* In2Ga2AsSbP2 in Pm, No. 6, under 1 GPa: HISS cell volume per atom 24.8 Å³/atom
* Zn2GeTe4 in I-42m, No. 121: DFT-HSE06 cell volume per atom 31.3 Å³/atom
* RhNiMgIn in Pmmm: r²SCAN+rVV10 cell volume per atom 14.8 Å³/atom
* SrAg2Te2 in I4/mmm, No. 139: PET-OMAD-S (machine-learned potential) cell volume per atom 26.6 Å³/atom
* CdZn3O4 in R3m, -2.4% biaxial strain in the (11-20) plane: r²SCAN+D3(BJ)-ATM cell volume per atom 12.4 Å³/atom
* Na2LiRhCl6 in R3, No. 146, -0.8% uniaxial deformation along [0001]: DFT-r2SCAN cell volume per atom 23.5 Å³/atom
* Mo2IrCu in Fmmm, No. 69: DFT-HSE06 cell volume per atom 14.0 Å³/atom
* B4PAs2Sb in Pmm2, -0.5% biaxial strain in the (100) plane: DFT-PBEsol cell volume per atom 14.0 Å³/atom
* InGaN2 in Pmn21, No. 31: DFT-r2SCAN cell volume per atom 13.3 Å³/atom
* Ga3AlP2As2 in R3m, No. 160: GFN1-xTB (tight binding) cell volume per atom 22.7 Å³/atom
* Sr2ScNbO6 in R-3, No. 148: SevenNet-l3i5 (machine-learned potential) cell volume per atom 13.6 Å³/atom
* V2NSb in P63/mmc, No. 194: DFT-PBEsol cell volume per atom 13.0 Å³/atom
* germanium disulfide (GeS2) in Pnnm, No. 58: HISS cell volume per atom 22.2 Å³/atom; vs lab value: GeS2 (I-42d): volume = 22.88 Å³/atom (diffraction)
* 1T-vanadium ditelluride in P-3m1, No. 164, (0001) biaxial strain, ε = -4.5%: r²SCAN+D3(BJ) cell volume per atom 25.1 Å³/atom; vs lab value: unstrained VTe2 (C2/m): volume = 24.47 Å³/atom (diffraction)
* LuAs2P in Pm, No. 6: DFT-PBEsol cell volume per atom 19.4 Å³/atom
* thortveitite (Sc2Si2O7) in C2/m: DFT-r2SCAN cell volume per atom 11.6 Å³/atom; vs lab value: volume = 11.47 Å³/atom (diffraction)
* Zn2PbSeS3 in Cm, No. 8: PET-MAD-S 1.6+D3(BJ) (machine-learned potential) cell volume per atom 23.6 Å³/atom
* CsRbSn2O3 in R-3m, No. 166, under 6 GPa: SevenNet-l3i5 (machine-learned potential) cell volume per atom 21.7 Å³/atom
* NaGaSn in P63/mmc, No. 194: DFT-HSE06 cell volume per atom 28.1 Å³/atom
* Mg2Er in I41/amd, No. 141: PET-OMat-S (machine-learned potential) cell volume per atom 25.3 Å³/atom; vs lab value: Mg2Er (P63/mmc): volume = 25.20 Å³/atom (diffraction)
* sodium oxide (Na2O) in Pnma, No. 62: DFT-PBEsol cell volume per atom 13.2 Å³/atom; vs lab value: Na2O (Fm-3m): volume = 14.25 Å³/atom (diffraction)
* K2PbTiTe4 in P2/m, No. 10: DFT-HSE06 cell volume per atom 34.3 Å³/atom
* InGe2 in C2/m, No. 12: DFT (LDA) cell volume per atom 20.4 Å³/atom
* Na2AlGaSe4 in I-42m, No. 121: vdW-DF-C09 cell volume per atom 22.4 Å³/atom